DFT results

LiTePSe (R3m)
functional: SCAN+rVV10
atomic volume: 26 A^3/atom

C8H20Cu2I2N4S4 (P-1)
functional: rVV10
atomic volume: 12 A^3/atom
lab value: volume 12.75 Å³/atom (296 K, diffraction)

ZrAu6Al (P4/mmm)
functional: DFT-HSE06
atomic volume: 18 A^3/atom

Ba₆FeCoC₈ (P-1)
functional: DFT-PBEsol
atomic volume: 20 A^3/atom